Compound & Space group & System & lab value & Theory & Remark & Result \\
\hline
KSrBiI6 & P312, trigonal & in the unit cell of KCaBiI6 & - & DD-PBE0 & - & calculated smallest valence-to-conduction band gap at the same k-point 4.418 eV \\
GdCuMnGe2 & I-4m2, tetragonal & - & - & HISS & - & V/N 18 Å^3/atom \\
Heusler NbCo2Al & - & - & - & PBEsol & without LO-TO splitting & maximum zone-center phonon frequency (no LO-TO splitting) 323 cm-1 \\
BaLaPd2P2 & P-3m1, trigonal & - & - & PET-OMat-S (machine-learned potential) & - & incompressibility 77 GPa \\
CuHg2AlS4 & I-42m, tetragonal & - & - & PBEsol & - & G_Hill 22.51 GPa; Young's modulus (Voigt–Reuss–Hill average) 61.22 GPa; C11 90.15 GPa; C12 61.40 GPa; C13 64.82 GPa \\
TiAgAl & P6_3/mmc, hexagonal & - & - & MACE-MPA-0 (machine-learned potential) & - & incompressibility 93 GPa \\
4H-ZnS & P63mc & - & volume 19.81 Å³/atom (4-layer polytype, diffraction) & AM05 & - & V/N 19 Å^3/atom \\
BeZn4S3Te2 & R3m, rhombohedral & - & - & r2SCAN & - & hole effective mass (harmonic mean over directions) 0.329 m_e \\
Rb2NaRhI4Br2 & C2/m & - & - & optB88-vdW & - & V/N 37 Å^3/atom \\
CaF2 & P4_2/mnm, tetragonal & - & CaF2 (fluorite, Fm-3m): formation enthalpy -4.2134 eV/atom (298 K) & MS-PBEl & - & formation energy from the elements -3.8 eV atom⁻¹ \\
NiGaP & F-43m, cubic & - & - & PBEsol & - & V/N 14 Å^3/atom \\
HfZrIn & P4/nmm, tetragonal & -3.6% (110) biaxial strain & - & HSE06 & - & V/N 22 Å^3/atom \\
Nb3Au & Pm-3n & - & volume 17.56 Å³/atom (diffraction) & r2SCAN+SOC & - & V/N 18 Å^3/atom \\
BaTiO3 & R-3, rhombohedral & in the unit cell of BaZrO3 & unstrained BaTiO3 (P4mm): electronic permittivity 5.4, size of the birefringence 0.097 (single crystal, at 450 nm); unstrained BaTiO3 (perovskite): refractive index 2.4 (optical) & r2SCAN & - & lowest zone-center optical phonon frequency (negative if imaginary) 63.16 cm-1; direction-averaged optical dielectric constant 4.242; n_avg (long-wavelength limit, mean over directions) 2.060; optical birefringence (extraordinary minus ordinary) -0.247 \\
TiS & P-6m2 & - & - & LDA & without LO-TO splitting & maximum zone-center phonon frequency (no LO-TO splitting) 398 cm-1 \\
KInO2 & P6_3/mmc, hexagonal & - & - & PBEsol & - & G_Hill 49.94 GPa; Young's modulus (Voigt–Reuss–Hill average) 127.7 GPa; C11 187.6 GPa; C12 74.61 GPa; C13 45.73 GPa \\